Calculations on tetragonal K2SeCl4 (I4/mmm) with r2SCAN meta-GGA (remark: doubtful) yield an effective mass of electrons of 0.82 m0.
With DFT (PBEsol), we obtain for cubic RhY (Pm-3m) (on the lattice of RhIn) (remark: doubtful) a DOS within ~0.2 eV of EF of 0.373 states/eV per atom and an average electron speed at the Fermi level of 4.226 10⁵ m/s.
Calculations on orthorhombic Ga2Al2N3Sb (Cmm2) with r2SCAN meta-GGA yield a density of 5.092 g/cm3, a mean nearest-neighbor separation of 2.049 Å, an a-axis length of 6.737 Å, a lattice parameter b of 7.065 Å, a cell parameter along the c axis of 4.895 Å and an average nearest-neighbor distance at the 4-coordinate Sb site of 2.437 Å.
With r2SCAN-L, we obtain for orthorhombic Ti3Ni2PdGe3 (Amm2) a DOS within ~0.4 eV of EF of 0.684 states/eV per atom and a formation energy referenced to the P-62m phases of TiPdGe and TiNiGe of 4.128 meV atom⁻¹.
With DFT (PBEsol), we obtain for tetragonal CaPb2SnTe4 (P4/mmm) (+2.4% biaxial strain in the (001) plane, other dimensions held) (remark: without LO-TO splitting) a maximum zone-center phonon frequency (no LO-TO splitting) of 150 cm⁻¹.
With Stillinger-Weber (force field), we obtain for Cd3Zn4Te7 (R3m) a bulk modulus B0 of 49 GPa.
With r2SCAN+D3(BJ), we obtain for trigonal BiOF (bismuthyl fluoride) (P3m1) (remark: without LO-TO splitting) a maximum zone-center phonon frequency (no LO-TO splitting) of 370 cm⁻¹.
Calculations on tetragonal MoIrGeSi (P4mm) with r2SCAN+SOC yield a theoretical bandgap energy of 0.00 eV.
With r2SCAN meta-GGA, we obtain for rhombohedral Nb3MoO6 (R3) (remark: doubtful: two programs disagree under PBEsol) an enthalpy of formation of -2.24 eV per atom.
With r2SCAN meta-GGA, we obtain for orthorhombic Sc2ZrN3 (Immm) (-1.5% uniaxial strain along [010], other dimensions held) (remark: without LO-TO splitting) a maximum zone-center phonon frequency (no LO-TO splitting) of 557 cm⁻¹.
Calculations on CuPdAu7 (P312) with HSE06 hybrid DFT yield a DOS within ~0.4 eV of EF of 0.243 states/eV per atom, a Γ-point frequency of the computational cell's topmost phonon branch of 164.8 cm⁻¹ and a formation energy referenced to the P-31m phases of Pd2Au7 and Cu2Au7 of -10.66 meV atom⁻¹.
With DFT-LDA, we obtain for tetragonal Sn3CGe2 (I-4m2) a lowest ω_opt(Γ) (< 0 if imaginary) of 52.04 cm⁻¹.
With r2SCAN+D4, we obtain for ε-InSe (P-6m2) a total-energy difference E − E_R3m of 0.26 meV atom⁻¹.
With vdW-DF3-opt1, we obtain for monoclinic BSCl (P21/m) a lowest ω_opt(Γ) (< 0 if imaginary) of 88.91 cm⁻¹.
Calculations on LiCo2GaS4 (I-42m) with mBJ yield a theoretical bandgap energy of 2.92 eV.
Calculations on trigonal MgCd3Hg2Te6 (P3m1) with r2SCAN meta-GGA yield an effective mass of electrons of 0.06 m0.
With HSE06 hybrid DFT, we obtain for FrK2I2Br (Cm) a theoretical direct gap Eg,dir of 4.613 eV.
With PBEsol+D3(BJ), we obtain for trigonal RbGeO6I (P312) an enthalpy of formation of -1.27 eV per atom.
Calculations on trigonal Ga2AlN2As (P3m1) (at 2 GPa) with r2SCAN+SOC yield an atomic volume of 14.1 A^3/atom.
Calculations on Na2Be2PAs (P-6m2) with LDA+SOC yield a theoretical bandgap energy of 1.03 eV.
With r2SCAN meta-GGA, we obtain for cubic PbSe2 (lead diselenide) (Pa-3) (+2.4% biaxial strain in the (111) plane) (remark: without LO-TO splitting) a maximum zone-center phonon frequency (no LO-TO splitting) of 269 cm⁻¹.
Calculations on monoclinic Ti6C3N2 (C2/m) with r2SCAN meta-GGA yield an atomic volume of 10.8 A^3/atom.
Calculations on trigonal Pb2SiC3 (P3m1) with DFT (PBEsol) yield an atomic volume of 15.9 A^3/atom.
Calculations on Ag2B2Te3Se (C2) with r2SCAN meta-GGA yield an enthalpy of formation of 0.08 eV per atom.
Calculations on kesterite CZGeSe with r2SCAN+SOC yield a theoretical direct gap Eg,dir of 0.274 eV. When Cu2ZnGeSe4 (I-4) is measured, the band gap is 1.38 eV (powder, diffuse reflectance).
With r2SCAN meta-GGA, we obtain for rhombohedral Lu4SiGe3O14 (R-3m) a relative permittivity εr (electronic contribution, averaged over directions) of 4.030, an orientationally averaged refractive index in the long-wavelength limit of 2.007 and a birefringence n∥ − n⊥ relative to the optic axis of 0.016.
With HSE06 hybrid DFT, we obtain for tetragonal SrHgF4 (P4/mmm) a theoretical bandgap energy of 4.24 eV.
With PET-OMat-S (machine-learned potential), we obtain for tetragonal SrMnRuP2 (I-4m2) (remark: not the ground state; without LO-TO splitting) a maximum zone-center phonon frequency (no LO-TO splitting) of 375 cm⁻¹.
With DFT (PBEsol), we obtain for rhombohedral InGa2BP4 (R3m) an enthalpy of formation of -0.12 eV per atom.
With DFT (PBEsol), we obtain for orthorhombic AlBr2I (Cmcm) an atomic volume of 31.0 A^3/atom.
Calculations on cubic MoN2 (molybdenum dinitride) (Fd-3m) with HSE06 hybrid DFT (remark: without LO-TO splitting) yield a maximum zone-center phonon frequency (no LO-TO splitting) of 1221 cm⁻¹.
With rVV10, we obtain for orthorhombic PtNO2F6 (Cmmm) (at 1 GPa) a DOS within ~0.2 eV of EF of 0.657 states/eV per atom, a near-EF spin polarization of -76.61 % and a maximum local spin moment of 0.403 μ_B.